Computed values

In experiments on KTe (P63/mmc), the volume is 42.70 Å³/atom (diffraction).
Task: estimate the r2SCAN result for KTe (dipotassium ditelluride) (No. 194).
Answer: volume 42.1 A^3/atom

Q: What does r2SCAN give for the rubidium niobium oxide RbNb₂O₄ (No. 25)?
A: The volume is 15.3 A^3/atom.

Task: estimate the r²SCAN+D4 result for CCl₄ (tetrachloromethane) (No. 63).
Answer: volume 25.3 A^3/atom

In experiments on Na3MgHP2O8 (P-1), the volume is 10.91 Å³/atom (293 K, diffraction).
Q: What does r2SCAN give for Na₃MgHP₂O₈ (No. 2)?
A: The volume is 10.8 A^3/atom.

Q: What does r²SCAN+rVV10 give for the copper niobium telluride CuNbTe₂ (No. 186)?
A: The volume is 22.9 A^3/atom.

Task: estimate the r²SCAN+rVV10 result for CsMn₄AsSe₃ (No. 38).
Answer: volume 29.0 A^3/atom

Task: estimate the r²SCAN+rVV10 result for ScSeI (No. 156).
Answer: volume 29.6 A^3/atom

Q: What does PBEsol give for ScNbCo₄ intermetallic (No. 216)?
A: The volume is 12.4 A^3/atom.

Task: estimate the r2SCAN result for the scandium ruthenium rhodium silicide Sc₈Ru₃Rh₃Si₂ (No. 221).
Answer: volume 16.7 A^3/atom

Task: estimate the r2SCAN result for PtZnGa intermetallic (No. 129).
Answer: volume 17.3 A^3/atom

Task: estimate the r2SCAN result for K2Pd2Sn (Immm).
Answer: volume 27.4 A^3/atom

Task: estimate the r2SCAN result for the promethium yttrium oxide PmYO₃ (No. 8).
Answer: volume 14.5 A^3/atom